| compound | symmetry | case | method | remark | result | lab value |
|---|---|---|---|---|---|---|
| MgCdSn2P4 | I-4 | - | DD-r²SCANH with spin-orbit coupling | - | DD-r²SCANH Eg(min. direct) − Eg(fundamental) 0.00 eV | - |
| ScTiP | P4/nmm | - | r2SCAN | - | shear modulus 80 GPa; Young's modulus (Y) 197 GPa | - |
| RuIn3 | P4_2/mnm | - | r2SCAN | - | incompressibility 94 GPa | - |
| hexagonal WC (20-21) surface | - | - | r2SCAN | - | specific surface energy 3.9 J/m2 | WC (P-6m2): mean surface energy = 2.8 J/m² |
| FeNi9Ga2 (113) surface | P4/mmm | - | RPBE | - | Ead of H using RPBE -0.61 eV; Ead of O using RPBE 0.04 eV; RPBE adsorption energy difference E_ads(H) − E_ads(O) -0.65 eV | - |
| Cu2GaBS4 | I-4 | - | HSE06 | - | calculated direct band gap 3.08 eV; calculated band gap in the presence of spin-orbit coupling 3.07 eV | - |
| β′-MoO3 | - | - | r2SCAN | - | calculated band gap Eg 1.9 eV | MoO3 (α, orthorhombic): band gap = 3.0 eV (bulk, approximate value) |
| Ag2CdSiTe3Se | Cm | - | r2SCAN | - | crystal density 5.66 g/cm3; energy relative to competing phases 36 meV/atom; cohesion energy 2.87 eV per atom | - |
| SiAsS | P-1 | - | HSE06 | - | calculated direct band gap 2.60 eV; calculated band gap in the presence of spin-orbit coupling 1.94 eV | - |
| In2GeS | I-42d | - | HSEsol | - | calculated direct band gap 0.67 eV; calculated band gap in the presence of spin-orbit coupling 0.65 eV; crystal density 5.15 g/cm3; energy relative to competing phases 45 meV/atom | - |
| Sr2PbN2 (001) surface | P4_2/mbc | - | r2SCAN | - | specific surface energy 0.4 J/m2 | - |
| NiPt3Si4 (10-2) surface | P2_1/m | ISPIN = 1 | r2SCAN | - | specific surface energy 1.5 J/m2 | - |
| CaZn7Ni8O16 | R-3m | - | r²SCAN+U | - | maximum magnetic moment on an individual atom 1.68 μ_B; volume magnetization μ0M 0.00 T; energy of the lowest non-ferromagnetic order relative to the ferromagnetic state -6 meV per magnetic atom | - |
| Ni8Co3Sn(PO4)8 | P1 | - | r²SCAN+U | - | crystal density 4.31 g/cm3; energy relative to competing phases 35 meV/atom | - |
| Ba2NbO4 | I4/mmm | - | r²SCAN+rVV10 | - | shear modulus 57 GPa; Young's modulus (Y) 149 GPa | - |
| Fe8PdGa7Te8O48 | C2 | (001) surface | r2SCAN | - | specific surface energy 0.9 J/m2 | - |
| cubic Laves phase ZrIr2 (100) surface | - | - | r2SCAN | - | work function φ 4.2 eV | - |
| CrGeO2 (11-1) surface | R-3m | - | r2SCAN | - | work function φ 4.1 eV | - |
| Lu2RhAl4Si2 (001) surface | I4/mmm | - | r2SCAN | - | specific surface energy 1.2 J/m2 | - |
| NdCo4Ga | P6/mmm | - | r2SCAN | - | crystal density 8.35 g/cm3; energy relative to competing phases 64 meV/atom; DOS(EF) 0.66 per eV per atom | - |
| Ni2P2O7 | C2/m | - | r²SCAN+U | - | magnetization M 0.0 μB/atom | - |
| YCo3B2 (30-31) surface | P6/mmm | ISPIN = 1 | RPBE | - | specific surface energy 2.1 J/m2 | - |
| GdMgPt (11-21) surface | P-62m | - | r2SCAN | - | specific surface energy 1.1 J/m2 | - |
| tetradymite-type Bi2Te2Se | R-3m | - | r²SCAN+rVV10 | - | exfoliation energy normalised by in-plane area 18.0 meV/Å^2; monolayer ionization potential 5.656 eV; 2D magnetization M2D of a freestanding layer 0 μB per nm²; calculated smallest direct bandgap minus fundamental bandgap of an isolated layer 0.31 eV; calculated ΔEg (free-standing 1L − bulk) 0.61 eV | - |
| Sr2In2O5 | Pnma | - | r2SCAN | - | mean atomic volume 16 Å^3/atom | Sr2In2O5 (Ima2): volume = 15.46 Å³/atom (diffraction) |
| Ga4AsP3 | P-43m | - | HSE06 | - | magnetization M 0.0 μB/atom | - |
| Hf3SiN2 | P6_3/mmc | - | r2SCAN | - | magnetization M 0.0 μB/atom | - |
| NiSeO4 | Cmcm | - | r2SCAN | - | shear modulus 50 GPa; Young's modulus (Y) 126 GPa | - |
| LiGaS2 | Pna21 | - | r²SCAN+rVV10 | - | incompressibility 49 GPa | - |
| Ag8Hg4FeGe3O16 | C2 | (100) surface | r2SCAN | - | specific surface energy 0.4 J/m2 | - |
| Ge3As2Se6 | R-3m | - | vdW-DF3-opt2 | - | E_form -0.2 eV per atom | - |
| Ba8LaCr7F40 | P1 | - | r²SCAN+U | the magnetic order is undecided | magnetization M 0.1 μB/atom | - |